DFT results

Calculations on Ag1 Ba2 Cu1 F2 Te2 (P-4m2) with PBEsol yield a harmonic mean of the directional hole effective masses of 0.466 m0.
With PBEsol, we obtain for Si$_{3}$C$_{4}$ (C2/m, No. 12) (+4.5% shear strain between [100] and [010]) an average electron effective mass of 0.37 m0.
With PBEsol, we obtain for Ta$_{4}$C$_{3}$P (R$\bar{3}$m, No. 166) a V/N of 12.1 Å3/atom.
Calculations on AuPd$_{4}$In (Cmmm, No. 65) with OFR2 yield an electronic DOS in a window of about ±0.2 eV centered on the Fermi energy of 0.446 states/eV per atom.
With PET-MAD-S 1.6 (machine-learned potential), we obtain for TaV$_{2}$N$_{3}$ (R32, No. 155) an elastic stiffness constant C$_{44}$ of 224.1 GPa, a VRH Poisson's ratio of 0.178, a speed of sound (longitudinal, polycrystalline) of 8.066 km s⁻¹, an aggregate shear-wave velocity V$_{S}$ of 5.049 km s⁻¹ and a Debye characteristic temperature from elastic data of 785.0 K.
With PBEsol, we obtain for LaFeO$_{3}$ (Pm$\bar{3}$m, No. 221) an electronic DOS in a window of about ±0.2 eV centered on the Fermi energy of 0.503 states/eV per atom, a spin polarization near E$_{F}$ of -65.62 % and a highest spin moment of any atom of 2.366 μ_B. Experiment gives LaFeO3 (Pnma) an ordered moment of 3.77 μB (powder, for Fe, time-of-flight neutron diffraction).
Calculations on HfZr$_{2}$Cu (P4/mmm, No. 123) with PBEsol (remark: without LO-TO splitting) yield a highest-frequency Γ mode without LO–TO splitting of 181 cm-1.
With PBEsol, we obtain for Sr$_{2}$CaIrSe$_{6}$ (P2$_{1}$/c, No. 14) a V/N of 25.8 Å3/atom.
With SOGGA, we obtain for Cu$_{6}$Sn (R$\bar{3}$m, No. 166) (+1.5% biaxial strain in the (10-10) plane) an electronic DOS in a window of about ±0.2 eV centered on the Fermi energy of 0.295 states/eV per atom, a strain energy per atom of 1.931 meV atom⁻¹ and an average in-plane stress (tensile positive) of 1.378 GPa.
With r²SCAN+D3(BJ), we obtain for W$_{4}$Te$_{3}$Se$_{5}$ (Cm, No. 8) a harmonic mean of the directional hole effective masses of 0.983 m0.
Calculations on Ag$_{3}$P$_{11}$ (Cm, No. 8) with SCAN yield a harmonic mean of the directional hole effective masses of 0.365 m0.
Calculations on In$_{2}$Al$_{2}$BP$_{5}$ (Cm, No. 8) with r2SCAN yield a harmonic mean of the directional hole effective masses of 0.269 m0.